Simulation summary

NiCuTe (F4̄3m) was studied in DFT-PBEsol, where its V/N equals 16.1 Å³ per atom.

InGa₂Al₃As₄Bi₂ (Cm) was studied in DFT-HSE06 (remark: doubtful: the gap is so narrow that the bands may be inverted), where its hole conductivity effective mass (directional harmonic mean) equals 0.098 m₀.

Ca₂ThS₄ (Cmmm) (uniaxial strain ∥ [001]: -1.5%) was studied in DFT-PBEsol, where its strain-induced change in total energy equals 1.686 meV/atom and its longitudinal stress in uniaxial tension (+) or compression (−) equals -1.353 GPa.

In₃AlP₃As (Amm2) (under biaxial strain of +1.2% in the (010) plane) was studied in DFT-HSE06, where its computed min. direct gap equals 1.380 eV.

Within GAM, CuZnSn₂Sb₄ (I4̄) (under 4.5 GPa) is found to have a V/N of 30.3 Å³ per atom.

Sc₄Ga₃Si₅ (Cm) was studied in WC, where its density of electronic states g(E) within roughly 0.4 eV on either side of the Fermi level equals 0.503 states/eV per atom.

Within DFT-HSE06, Tl₂SCl₄IBr (I4mm) (using the Cs₂SCl₄IBr cell parameters) is found to have a computed band-gap energy of 2.38 eV.

Within PBEsol+SOC, Ba₂LaRuO₆ (P1̄) (remark: not the ground state) is found to have a largest local spin magnetic moment μ_spin of 1.927 μB and a magnitude of the largest atomic orbital magnetic moment of 0.030 μB. Measurements on Ba2LaRuO6 (P-1) find an ordered moment of 1.96 μB (powder, for Ru, neutron diffraction).

Within rev-vdW-DF2, Bi₂S₂Te (C2/m) (uniaxial strain ∥ [100]: +0.75%) is found to have a V/N of 29.4 Å³ per atom.

Within PET-MAD-S 1.6 (machine-learned potential), LaYAgZn (P4mm) is found to have a lowest optical phonon frequency at Γ (imaginary shown as negative) of 71.17 cm^-1.

ZrNi₆Si₄ (P6̄m2) was studied in MACE-MPA-0 (machine-learned potential) (remark: without LO-TO splitting), where its highest-frequency Γ mode without LO–TO splitting equals 379 cm^-1.

Within DFT-PBEsol, Heusler ScPd2Sn (Fm-3m) is found to have an electron-phonon coupling constant λ of 0.752 and a mean free path of electrons at 300 K of 3.389 nm. Experiment gives it an electron–phonon coupling constant of 0.52 (polycrystal, by McMillan's formula, inverted McMillan formula from Tc and the Debye temperature).

Rh3In4 (R-3m) was studied in DFT-PBEsol, where its lowest optical phonon frequency at Γ (imaginary shown as negative) equals 78.64 cm^-1, its ab-plane electron-phonon resistivity at 300 K equals 9.885 μΩ-cm, its ρc (phonon-limited, 300 K) equals 17.51 μΩ-cm, its electron-phonon coupling constant λ equals 0.239 and its mean free path of electrons at 300 K equals 12.20 nm.

CsSrIrH₆ (F4̄3m) (using the CsBaIrH₆ cell parameters) was studied in DFT (LDA), where its direction-averaged optical dielectric constant equals 3.595, its n∞ (orientational average) equals 1.896 and its birefringence Δn (ne − no) equals 0.000.

Within SCAN+rVV10, W2Ru6Al3Ga (I4mm) (remark: doubtful: it includes the strain energy of another functional's geometry) is found to have a formation energy of -0.54 eV atom⁻¹.

MgV₂O₆ (C2/m) (under biaxial strain of -0.8% in the (010) plane) was studied in rev-vdW-DF2, where its computed band-gap energy equals 2.61 eV.

Ca₂DyS₃ (P3̄m1) was studied in DFT-r2SCAN, where its density of electronic states g(E) within roughly 0.2 eV on either side of the Fermi level equals 0.994 states/eV per atom, its spin polarization P close to the Fermi level equals -82.90 % and its largest local spin magnetic moment μ_spin equals 4.428 μB.

Sc₃Se₂S (Immm) was studied in DFT-HSE06 (remark: without LO-TO splitting), where its highest-frequency Γ mode without LO–TO splitting equals 384 cm^-1.

Ta₂As (P6̄2m) was studied in optB88-vdW, where its formation energy equals -0.21 eV atom⁻¹.

Within LDA+SOC, perovskite SrFeO₃ (under biaxial strain of +3% in the (110) plane) is found to have a density of electronic states g(E) within roughly 0.2 eV on either side of the Fermi level of 0.251 states/eV per atom, a largest local spin magnetic moment μ_spin of 2.755 μB and a magnitude of the largest atomic orbital magnetic moment of 0.021 μB. In experiments on unstrained SrFeO3 (cubic perovskite, Pm-3m), the ordered moment is 2.7 μB (for Fe, spiral order, near-stoichiometric oxygen).

Within DFT-PBEsol, KBi₂NbO₆ (C2/m) is found to have a K0 of 57 GPa.

Within PBEsol+SOC, GdGaO₃ (R3̄c) is found to have a largest local spin magnetic moment μ_spin of 6.746 μB and a magnitude of the largest atomic orbital magnetic moment of 0.016 μB.

Within PBEsol on HSE06 bands + SOC, ScAlN2 (P4/mmm) (at 8 GPa) is found to have an isotropically averaged electron mobility μe at 300 K of 512.5 cm²/(V s), a μe,ab (300 K) of 730.2 cm²/(V s), a μe along c at 300 K of 77.03 cm²/(V s), an isotropically averaged hole mobility (T = 300 K) of 306.6 cm²/(V s), a 300 K ab-plane hole mobility μh of 396.8 cm²/(V s) and a hole mobility along the c axis at 300 K of 126.1 cm²/(V s).

KSbTe₂ (P4mm) was studied in DFT-r2SCAN, where its formation energy equals -0.50 eV atom⁻¹.

Zn₂HgO₃ (R3̄m) was studied in r2SCAN+D3(BJ)-ATM (remark: doubtful), where its hole conductivity effective mass (directional harmonic mean) equals 1.077 m₀.

AuAlS₂ (R3̄m) (+2% (0001) biaxial strain, out-of-plane dimension fixed) was studied in r2SCAN0, where its computed band-gap energy equals 3.55 eV.

MgSnP2 (I-42d) was studied in PBEsol on HSE06 bands + SOC, where its isotropically averaged electron mobility μe at 300 K equals 1288 cm²/(V s), its μe,ab (300 K) equals 1325 cm²/(V s), its μe along c at 300 K equals 1212 cm²/(V s), its isotropically averaged hole mobility (T = 300 K) equals 113.1 cm²/(V s), its 300 K ab-plane hole mobility μh equals 103.0 cm²/(V s) and its hole mobility along the c axis at 300 K equals 133.2 cm²/(V s).

Within PBEsol+SOC, Y₃OsZn₂ (P4/mmm) is found to have a density of electronic states g(E) within roughly 0.2 eV on either side of the Fermi level of 0.827 states/eV per atom.

Mg₄CuAl (I422) was studied in DFT-PBEsol, where its K0 equals 53 GPa.

BaMgF₄ (Cmcm) was studied in MS-B86bl (remark: doubtful: it includes the strain energy of another functional's geometry), where its formation energy equals -3.57 eV atom⁻¹.

NaSr4B3N6 (Im-3m) was studied in rVV10, where its formation energy equals -1.22 eV atom⁻¹.

Within DFT-PBEsol, Be₂CuInTe₄ (I4̄2m) (using the Be₂CuGaTe₄ cell parameters) is found to have a lowest optical phonon frequency at Γ (imaginary shown as negative) of 61.89 cm^-1.